Simulation summary

| Compound | Symmetry | expt. | Functional | Result |
|---|---|---|---|---|
| alumotantite (AlTaO4) | - | - | GW (G0W0@r2SCAN) | calculated band gap 5.50 eV |
| Na15Sn4 | I-43d | volume = 29.85 Å³/atom (diffraction) | DFT-r2SCAN | volume 29.4 Å³ per atom |